- Cs2CuBrCl6 in I4/mmm, +3% shear strain between [001] and [100]: DFT-r2SCAN calculated VBM–CBM gap 0.77 eV
- Ni2CuIn2 in P3m1, on the lattice of Ni2AgIn2: DFT-r2SCAN calculated VBM–CBM gap 0.00 eV
- Cd5SSeTe3 in R3m, +3% biaxial strain in the (0001) plane: TM calculated VBM–CBM gap 0.47 eV
- SiI$_{3}$At in Pmn2$_{1}$, No. 31, external pressure of 6 GPa: HSE06+D3 calculated VBM–CBM gap 1.97 eV
- WIr$_{5}$Al$_{4}$ in P4/mmm, No. 123: DFT-HSE06 calculated VBM–CBM gap 0.00 eV
- Cu$_{3}$AgCd$_{2}$Si$_{2}$O$_{4}$Te$_{4}$ in C2, No. 5: DFT-HSE06 calculated VBM–CBM gap 1.51 eV
- Cu$_{4}$Cd$_{3}$SnBi$_{4}$ in P$\bar{4}$3m, No. 215: PBEsol+D3(BJ) calculated VBM–CBM gap 0.00 eV
- tungsten (W), uniaxial strain ε = -2.25% along [111]: DFT-HSE06 calculated VBM–CBM gap 0.00 eV; vs lab value: unstrained W (Im-3m): band gap = 0 eV (a metal, no gap)
- V$_{2}$Pt$_{3}$Zn in P4/mmm, No. 123, +1.6% equibiaxial strain in (110): DFT-HSE06 calculated VBM–CBM gap 0.00 eV
- MnNiS2 in P-4m2: rMGGAC calculated VBM–CBM gap 0.00 eV
- sodium octafluorotantalate (Na$_{3}$TaF$_{8}$) in C2/c, No. 15, -1% equibiaxial strain in (100): DFT-HSE06 calculated VBM–CBM gap 7.15 eV
- PbHfS$_{3}$ in R$\bar{3}$c, No. 167: DFT-HSE06 calculated VBM–CBM gap 1.95 eV
- Lu2Si2O7 in C2/m, +2.25% shear strain between [001] and [010]: DD-RSH-CAM+SOC calculated VBM–CBM gap 8.66 eV; vs lab value: unstrained Lu2Si2O7 (C2/m): optical gap = 7.15 eV (10 K, exciton peak in synchrotron VUV luminescence excitation)
- HfZrTi$_{2}$Se$_{8}$, ultrathin sheet, +1% in-plane uniaxial strain perpendicular to the shortest lattice vector, other dimensions fixed: N12-SX calculated VBM–CBM gap 0.66 eV
- ordered SnS$_{0.5}$Se$_{1.5}$ in C2/m, No. 12, ordered, space group C2/m, 39% unlike pairs: r2SCAN0 calculated VBM–CBM gap 3.28 eV
- Fe$_{3}$Co$_{2}$Sn$_{3}$ in R3m, No. 160, external pressure of 3 GPa: DFT-r2SCAN calculated VBM–CBM gap 0.00 eV
- CuPtNiGa in P4/nmm, No. 129: DFT-r2SCAN calculated VBM–CBM gap 0.00 eV
- HfPtO$_{4}$ in Cmmm, No. 65: DFT-HSE06 calculated VBM–CBM gap 2.22 eV
- Sb2O3 in P21/m: r2SCAN+D3(BJ) calculated VBM–CBM gap 3.26 eV; vs lab value: Sb2O3 (phase not stated): band gap = 4.2 eV
- Te$_{2}$Se in R3m, No. 160: M06-SX calculated VBM–CBM gap 0.96 eV
- PtNi$_{7}$Ge$_{4}$ in P$\bar{3}$m1, No. 164: TASK calculated VBM–CBM gap 0.00 eV
- CoPtSe$_{4}$ in P2/c, No. 13: DFT-HSE06 calculated VBM–CBM gap 0.00 eV
- U3O8 in Cmmm, started as C222: DFT-HSE06 (remark: doubtful) calculated VBM–CBM gap 1.53 eV; vs lab value: U3O8 (Amm2): band gap = 1.89 eV (film, UV-vis spectroscopy)
- HfSn$_{2}$S$_{5}$Se in Cm, No. 8, external pressure of 0.5 GPa: r2SCAN+rVV10 calculated VBM–CBM gap 0.87 eV
- AlB4NP4 in R3m, at 20 GPa: EV93 calculated VBM–CBM gap 0.00 eV
- TlGeTe3 in P-31m: N12-SX calculated VBM–CBM gap 0.00 eV
- AlAsO4 in Cmcm, on the lattice of AlNbO4: DFT-r2SCAN calculated VBM–CBM gap 2.63 eV
- CeS in Fm-3m: DFT-PBEsol calculated VBM–CBM gap 0.00 eV; vs lab value: band gap = 0 eV (cubic, metallic, no gap)
- Co$_{3}$RhAl$_{4}$ in Im$\bar{3}$m, No. 229: MS-B86bl calculated VBM–CBM gap 0.00 eV
- FePtNi$_{3}$ in Imm2, No. 44: DFT-HSE06 calculated VBM–CBM gap 0.00 eV
- Ti$_{6}$CoPt in I4/mmm, No. 139: DFT-HSE06 calculated VBM–CBM gap 0.00 eV
- Ni$_{7}$Au$_{2}$ in P$\bar{6}$2m, No. 189: DFT-r2SCAN calculated VBM–CBM gap 0.00 eV